Calculated properties

Q: What does PBE give for HfCd2 (space group P63/mmc)?
A: The volume is 21.2 Å³/atom.

Task: estimate the LDA result for h-BN.
Answer: volume 8.8 Å³/atom
Experimentally, it has a volume of 9.04 Å³/atom (diffraction).

Task: estimate the PET-OMAD-S (machine-learned potential) result for ordered CdTe0.75Se0.25 (space group P-43m).
Answer: volume 32.7 Å³/atom

Task: estimate the PBE+U result for V2InSe2O10 (space group P1).
Answer: volume 15.8 Å³/atom